Task: estimate the r²SCANh result for AuIn2 (Fm-3m).
Answer: bulk modulus B0 70 GPa

Q: What does RPA give for calcite-type CdCO3 (on the r2SCAN structure)?
A: The cohesive energy is 4.59 eV atom⁻¹.

Q: What does B3LYP give for 2-MnP4?
A: The net spin moment is 0.00 μB/atom.

Q: What does RPA give for ZrIrSn (P-62c) (on the r2SCAN structure) (remark: from hcp Zr and white Sn)?
A: The ΔHf is -0.86 eV atom⁻¹.

Q: What does DFT-PBEsol give for alpha-NaVO3?
A: The ΔHf is -2.33 eV atom⁻¹.
Experimentally, it has a formation enthalpy of -1148 kJ/mol, or -2.379 eV/atom (298 K, Barin's thermochemical tables).

Q: What does r²SCAN+D4 give for covellite CuS (P63/mmc)?
A: The net spin moment is 0.00 μB/atom.

Task: estimate the DFT-HSE06 result for ZrW2O8 (P213).
Answer: volume per atom 17.6 Å3/atom
When it is measured, the volume is 17.44 Å³/atom (diffraction).

Task: estimate the HSE06+D3 result for KIn(TeO3)2 (Pnma).
Answer: ΔHf -1.41 eV atom⁻¹

Q: What does BEEF-vdW give for B2 ScRu (Pm-3m)?
A: The volume per atom is 16.6 Å3/atom.
Experimentally, it has a volume of 16.43 Å³/atom (diffraction).

Task: estimate the DFT-r2SCAN result for BaGd2ZnO5 (Pnma).
Answer: unit-cell parameter a 12.468 Å, lattice parameter b 5.768 Å and unit cell dimension c 7.150 Å
In experiments on it, a = 7.157, b = 12.494, c = 5.774 Å (orthorhombic green phase (BaY2CuO5 type), (Pbnm setting, x-ray powder Rietveld refinement, on the paper's own axes).

Task: estimate the r²SCAN-L result for Heusler Pd2HfAl.
Answer: unit-cell parameter a 6.408 Å
Experiment gives Pd2HfAl (Fm-3m) a = 6.367 Å (295 K, powder X-ray diffraction).

Task: estimate the HSE06+D3 result for beta-CdP2 (P43212).
Answer: ΔHf -0.13 eV atom⁻¹

Task: estimate the DFT-PBE result for LuCoC2 (Amm2).
Answer: longitudinal sound velocity 5.74 km/s, transverse sound velocity vt 3.27 km/s and Debye temperature 474 K
Experiment gives LuCoC2 (Amm2) a Debye temperature of 444 K (orthorhombic CeNiC2-type, calorimetric, low temperature specific heat).

Q: What does B3LYP give for ZrSe3 (P21/m) (remark: it relaxed far from the starting structure)?
A: The volume per atom is 38.3 Å3/atom.
In experiments on ZrSe3 (P21/m), the volume is 23.74 Å³/atom (diffraction).

Q: What does DFT (LDA) give for scacchite (MnCl2) (R-3m)?
A: The volume per atom is 20.6 Å3/atom.

Task: estimate the r²SCAN+D3 result for brucite (Mg(OH)2) (remark: the highest of several in any direction).
Answer: ωLO(q → 0) 3860 cm⁻¹

Task: estimate the DFT (LDA) result for α-BaZn2As2 (Pnma).
Answer: ΔHf -0.71 eV atom⁻¹

Q: What does MS2 give for zinc-blende InAs (F-43m)?
A: The Γ-point TO mode frequency is 209 cm⁻¹.
As measured, it has a zone-centre TO phonon of 218 cm⁻¹ (300 K, Raman).

Q: What does PBE+D3 give for Cr5Ge3 (I4/mcm)?
A: The ΔHf is -0.04 eV atom⁻¹.

Q: What does r²SCAN0 give for YBCO (Ba2YCu3O7)?
A: The net spin moment is 0.00 μB/atom.

Task: estimate the BLYP result for KFeO2 (Pbca).
Answer: volume per atom 16.6 Å3/atom
In experiments on KFeO2 (Pbca), the volume is 15.55 Å³/atom (diffraction).

Q: What does revPBE give for ottemannite Sn2S3 (remark: it relaxed far from the starting structure)?
A: The volume per atom is 38.5 Å3/atom.
Measurements on Sn2S3 (Pnma) find a volume of 23.28 Å³/atom (diffraction).

Q: What does revPBE+D3 give for heazlewoodite (Ni3S2) (remark: D3 may have made this false)?
A: The volume per atom is 12.8 Å3/atom.
In experiments on it, the volume is 13.60 Å³/atom (diffraction).

Task: estimate the r²SCAN, corrected for spin-orbit coupling result for PbTaSe2 (P-6m2).
Answer: ΔHf -0.76 eV atom⁻¹